Simulation summary

Mg3STe2 in Imm2, no. 44 was studied in TASK, where its calculated band gap equals 3.89 eV. Within BEEF-vdW, Y2PtZn intermetallic in Amm2, no. 38 is found to have a calculated band gap of 0.00 eV. Experiment gives GaAgSe2 (I-42d) a band gap of 1.83 eV (chalcopyrite, 300 K). Within r2SCAN meta-GGA, chalcopyrite GaAgSe2 is found to have a calculated band gap of 0.84 eV. Within DFT-LDA, PdCu4Sn intermetallic in F-43m, no. 216 is found to have a calculated band gap of 0.00 eV. Within TPSS, BaSeI in Immm, no. 71 (keeping the BaTeI lattice) is found to have a calculated band gap of 2.22 eV. CuGa2AsSeS in C2221 was studied in HISS, where its calculated band gap equals 1.56 eV. Within HSE06 hybrid DFT, BaHfN2O8 in C2/m is found to have a calculated band gap of 5.08 eV. Mg2SSe in I-42d was studied in DFT-LDA, where its calculated band gap equals 2.88 eV. When unstrained NiMoO4 (P2/c) is measured, the band gap is 1.7 eV (polycrystal, 295 K, optical reflectance edge). Within DFT (PBEsol), wolframite-type NiMoO4 in P2/c (-3% biaxial strain in the (001) plane, other dimensions held) (remark: not the ground state) is found to have a calculated band gap of 0.00 eV. AsSeCl in C2/m (at 1 GPa) was studied in DD-PBE0, where its calculated band gap equals 1.49 eV. Within HSE06 hybrid DFT, In5AuS4Se4 in P-42m, no. 111 is found to have a calculated band gap of 0.93 eV. Al4ZnP4S in R3m, no. 160 was studied in HSE06 hybrid DFT, where its calculated band gap equals 2.32 eV. Ta4Mo intermetallic in R-3m, no. 166 was studied in HSE03, where its calculated band gap equals 0.00 eV. Within HSE06 hybrid DFT, Mg6CuGa in I4/mmm is found to have a calculated band gap of 0.00 eV. SnInAlSrO6 in R3, no. 146 ((11-20)-plane biaxial strain: +2%) was studied in HSE06 hybrid DFT, where its calculated band gap equals 4.31 eV. Within PBEsol+D3(BJ), InLiAg2Br2Cl4 in P1, no. 1 (keeping the Na2LiInBr2Cl4 lattice) is found to have a calculated band gap of 1.52 eV.